Simulation summary

Within r2SCANh, orthorhombic lanthanum scandium oxide is found to have a static dielectric constant of 28.2. In experiments on it, the static permittivity is 30 (298 K).
FeV₂O₆ (C2/m) was studied in derived from Berry phases for the Born charges (r2SCAN+U), where its largest principal Born charge of V equals 6.38 e.
Within r2SCAN+rVV10, Mg2HgCdS4 (I-42m) is found to have a formation energy of -1.07 eV per atom.
Within r2SCAN+rVV10, AlSe (P63/mmc) is found to have a volume of 25.0 Å³ per atom.
The (201) face of BaPd₂S₄ (P2₁/m) was studied in r2SCAN+rVV10, where its ionization energy equals 4.66 eV.
Within r2SCAN+rVV10, TaRhGa (P6̄2m) is found to have a bulk modulus of 225 GPa.
indium(II) sulfide (P6₃/mmc) was studied in HSE06+D3, where its calculated least direct gap equals 1.70 eV, its density equals 4.80 g/cm³ and its energy above competing phases equals 29 meV/atom. As measured, InS (Pnnm) has a density of 5.18 g/cm³. As measured, InS (orthorhombic, Pnnm) has a smallest direct gap of 2.58 eV (single crystal, 10 K, optical absorption).
Within DFT-r2SCAN, Ag7Cd (Fm-3m) is found to have a volume of 17.6 Å³ per atom.
Within DFT-HSE06, Ba₂Ta₂O₇ (Cmcm) is found to have a calculated least direct gap of 4.42 eV.
Within DFT-r2SCAN, palladium phosphide sulfide (Pbcn) is found to have an electronic permittivity by r2SCAN of 12.14.
Within DFT-r2SCAN, ScAlB₃ (Cmcm) is found to have a formation energy of -0.59 eV per atom.
calcium gallium sulfide (R3̄m) was studied in ensemble Monte Carlo (on r2SCAN's valleys corrected by HSE06), where its fall of the electrons' velocity between the field of its maximum and twice that field equals 29 %, its maximum drift velocity of electrons equals 1.812 10⁷ cm/s, its field at which electrons reach 90% of their maximum velocity equals 81 kV/cm, its electron mobility along the field by Monte Carlo equals 290 cm²/(V s), its field at the electrons' peak velocity equals 110 kV/cm and its mean energy of electrons at 100 kV/cm equals 0.240 eV.
lanthanum diselenide (P2₁/c) was studied in DFT-r2SCAN, where its formation energy equals -2.02 eV per atom.
Within Boltzmann equation in the hybrid HSE06, Sc3MoN4 (P2/c) (remark: without scattering by spins) is found to have a ratio of the best direction's lattice thermal conductivity to the worst's at 300 K by the Boltzmann equation in HSE06 of 1.37, a lattice thermal conductivity in its worst direction at 300 K by the Boltzmann equation in HSE06 of 10.10 W/(m K), a mean lattice thermal conductivity at 300 K by the Boltzmann equation in HSE06 of 12.01 W/(m K) and a mean lattice thermal conductivity in HSE06 at 300 K in grains of 50 nm of 6.3 W/(m K).
The (130) surface of Sc2Ni4Ga3 (Cmce) (no spin) was studied in DFT-r2SCAN, where its work function equals 4.16 eV.
Sr2La2MgSn3O12 (P1) was studied in DFT-r2SCAN, where its volume equals 13.2 Å³ per atom.
Ca7LaN3 (P3m1) was studied in DFT-r2SCAN, where its ratio of the second-greatest to the greatest of the three principal plasma energies equals 1, its share of sunlight that a flat surface absorbs equals 63 %, its transmittance of daylight through a film 10 nm thick equals 68 %, its plasmonic quality −ε1/ε2 at 633 nm equals 0.00, its reflectance at 633 nm equals 30 % and its contrast of the reflectance between polarisations at 633 nm equals 4 points.
Within DFT-r2SCAN, Li2ZnGeSe4 (Pc) is found to have a volume of 23.4 Å³ per atom. In experiments on it, the volume is 23.15 Å³/atom (296 K, diffraction).
TlSb3S5 (P21/c) was studied in DFT-HSE06, where its calculated least direct gap equals 2.14 eV.
Within DFT-HSE06, CaAs₂O₆ (P3̄1m) is found to have a calculated band gap of 5.78 eV.
Within DFT-r2SCAN, Na2CaP4O12 (P4/nbm) is found to have a static dielectric constant of 6.9.
Ti₄NbN₄ (C2/m) was studied in DFT-r2SCAN, where its shear modulus equals 134 GPa and its Young's modulus equals 339 GPa.
TiCoGa5 (P4/mmm) was studied in DFT-r2SCAN, where its width of the hyperbolic range of photon energy equals 0.00 eV, its chroma C* equals 2, its lightness L* equals 75.5, its redness a* equals 0.00, its yellowness b* equals -2 and its least plasma energy over polarisations equals 3.62 eV.
Within DFT-r2SCAN, Mn3Si (Fm-3m) is found to have a width of the hyperbolic range of photon energy of 0.00 eV, a chroma C* of 7, a lightness L* of 73, a redness a* of -2, a yellowness b* of -7 and a least plasma energy over polarisations of 3.15 eV.